Formula	Symmetry	Theory	Result	measured
CuSe	C2/m	MACE-MPA-0 (machine-learned potential)	formation energy -0.07 eV/atom	CuSe (P63/mmc): formation enthalpy = -39.6 kJ/mol (at 298 K, by calorimetry)
Cr4C3O	Cmmm	DFT (PBEsol)	net spin moment 0.60 μB per atom	-